Computed values

Compound, Space group, System, measured, Method, Result
GeSi5, Pmm2, "point defect B_Si (site 1 of 7), 1 out of 40", -, DFT-r2SCAN, calculated widest band gap in the vicinity of the Fermi level 0.571 eV; calculated HOMO-LUMO gap 0.000 eV
CuCNS, P63mc, -, band gap 3.6 eV, DFT-PBEsol, calculated widest band gap in the vicinity of the Fermi level 1.891 eV; calculated HOMO-LUMO gap 1.891 eV
CaCu2Bi2O4Se2, I4/mmm, "neutral point defect V_Se, 33-atom simulation cell", -, r2SCAN+D3(BJ), average nearest-neighbor outward relaxation at the defect site 0.261 angstrom; largest displacement of a host atom 0.263 angstrom
CaBi2O4, Fdd2, "(110) surface, 8.2 Å film", -, DFT-PBEsol, surface energy per unit area 0.34 J/m2